PbGe2O6 [P-31m]
functional: r²SCAN
formation energy: -1.54 eV/atom

Ti5VC6 [C2/m], interstitial Cl
functional: r²SCAN
remark: with one C atom pushed out of its site
volume that one added Cl atom takes up: 18.2 Å³

orthorhombic CaMgPd [Pnma]
functional: r²SCAN
volume: 22.3 Å³/atom

triclinic Ag16ScSe32Y15 [P1]
functional: HSE
density: 5.86 g/cm³
energy above competing phases: 9 meV/atom

hexagonal B2CaKPt6 [P6/mmm]
functional: r2SCAN+rVV10
volume: 15.3 Å³/atom

Zr8O2N3 [C2/m]
functional: r²SCAN
bulk modulus: 183 GPa

monoclinic GaIn7Se20 [Cm], (10-1) surface
functional: r2SCAN+rVV10
surface energy: 0.15 J/m2

orthorhombic RhScZn [Cmcm], (130) surface
functional: RPA, on RPBE's structures
adsorption energy of H in the RPA: -0.52 eV

orthorhombic Mg11Mn2O13 [Immm]
functional: HSE
volume: 9.5 Å³/atom

L21 AlNi2Ta
functional: r²SCAN
theoretical band gap: 0.00 eV
experiment: band gap 0 eV (Heusler, a metal, no gap)

trigonal AsBa8Bi15O48 [P312]
functional: HSE
theoretical band gap: 2.66 eV

orthorhombic Mg4STe3 [Pmm2]
functional: r2SCAN+rVV10
formation energy: -1.15 eV/atom

hexagonal GePd2, (0001) surface
functional: r²SCAN
adsorption energy of whole H2S in r2SCAN: -0.62 eV

HgCd2Te2S [Cmc21]
functional: r2SCAN+rVV10
net magnetic moment: 0.00 μB/atom

tetragonal SnTa8 [I4/mmm]
functional: r²SCAN
density: 15.68 g/cm³
energy above competing phases: 60 meV/atom
cohesive energy: 7.45 eV/atom
states at Fermi level: 0.96 per eV per atom

cubic YZn2 [Fd-3m]
functional: r2SCAN+rVV10
formation energy: -0.39 eV/atom
experiment: YZn2 (Imma): formation enthalpy -143.8 kJ/mol (powder, 298 K, zinc vapour pressure by dew point)